| crystal | symmetry | case | theory | result | observed |
|---|---|---|---|---|---|
| YNi4B | P6/mmm, No. 191 | at a pressure of 5 GPa | DFT (LDA) | density of states N(E) averaged over approximately E_F ± 0.4 eV 0.555 states/eV per atom | - |
| LiCd2GaS4 | I-4, No. 82 | +4.5% biaxial (001) strain at constant perpendicular cell length | PBEsol+D3(BJ) | harmonic average of the effective mass of holes over crystal directions 0.524 m_0 | - |
| SnSi4O9 | C2, No. 5 | at a pressure of 4.5 GPa | evGW0@r2SCAN | calculated smallest valence-to-conduction band gap at the same k-point 5.553 eV | - |
| CsCl-type IrGa | - | - | MS0 | volume 13.5 Å³ per atom | volume = 13.55 Å³/atom (diffraction) |